We ran DFT-LDA on Mo₂W (P3̄m1, #164) (+0.5% equibiaxial strain in (0001)) and found that its volume is 15.2 Å3/atom.

We ran MS2 on tetragonal potassium niobium oxide and found that its volume is 13.2 Å3/atom. Experimentally, KNbO3 (P4mm) has a volume of 12.98 Å³/atom (diffraction).

When low cristobalite (silicon dioxide) (-1% uniaxial deformation along [110]) is calculated with PET-OMat-S (machine-learned potential), the volume is 15.1 Å3/atom. In experiments on unstrained SiO2 (P41212), the volume is 14.35 Å³/atom (diffraction).

We ran MACE-MPA-0 (machine-learned potential) on Li3Ag (Fm-3m) and found that its volume is 17.2 Å3/atom.

When NiS (P42/mmc) is calculated with DFT (PBE), the volume is 16.1 Å3/atom. Measurements on NiS (R3m) find a volume of 13.96 Å³/atom (diffraction).

We ran PET-OMat-S (machine-learned potential) on AlInBN₃ (P3m1, #156) and found that its volume is 10.8 Å3/atom.

When Ti₂ZrSr₃O₉ (Cmmm, #65) is calculated with MACE-MPA-0+D3(BJ) (machine-learned potential), the volume is 12.9 Å3/atom.

We ran DFT (PBEsol) on PbFe2ZrO6 (P4/mmm) (at 6 GPa) and found that its volume is 10.0 Å3/atom.

We ran DFT (PBEsol) on Pb₂SbVO₆ (Amm2, #38) and found that its volume is 12.9 Å3/atom.

We ran MACE-MPA-0+D3(BJ) (machine-learned potential) on GaLuO₃ (P3m1, #156) (-1.2% equibiaxial strain in (0001)) and found that its volume is 12.1 Å3/atom.

When ScBa2BiO6 (P4/mmm) (P4/mmm order with 67% unlike pairs) is calculated with MACE-MPA-0 (machine-learned potential), the volume is 15.4 Å3/atom.

We ran rev-vdW-DF2 on ordered Sn₀.₂₅Ge₀.₃₇₅Si₀.₃₇₅ (P3m1, #156) (under 4 GPa pressure) and found that its volume is 23.7 Å3/atom.

When cupric sulfide (P4₂/mmc, #131) is calculated with MACE-MPA-0 (machine-learned potential), the volume is 18.0 Å3/atom. Experiment gives CuS (P63/mmc) a volume of 17.01 Å³/atom (diffraction).

When InPt₅As (P4/mmm, #123) (+1% equibiaxial strain in (100)) is calculated with DFT (PBE), the volume is 17.0 Å3/atom.

When NiPtCo₂ (Cmmm, #65) (-2.25% uniaxial deformation along [001]) is calculated with DFT (PBEsol), the volume is 11.6 Å3/atom.

When Ga₂Ta₃ (P4/mbm, #127) (+1% equibiaxial strain in (110)) is calculated with DFT (PBE), the volume is 17.0 Å3/atom.